Calculated properties

## Al2Pt in P4/mmm, no. 123
r2SCAN results
ΔEf: -0.66 eV per atom
experimental value: Al2Pt (Fm-3m): formation enthalpy -252 kJ/mol (quoted from the de Boer and Pretorius compilations)

## MgZnSi2N4 in Pc, no. 7
PBE results
unit cell dimension a: 5.053 Å
unit cell dimension b: 5.292 Å
lattice constant c: 8.148 Å
crystallographic density Dx: 3.917 g/cc
average distance from each atom to its closest neighbor: 1.832 Å
∠(a, c) of the conventional cell: 128.2 °

## Al4B2N3P3 in P3m1
LDA results
remark: doubtful: it includes the strain energy of another functional's geometry
ΔEf: -0.58 eV per atom

## ZnLa2O4 in I4/mmm, no. 139
PBEsol results
volume per atom: 13.6 Å^3/atom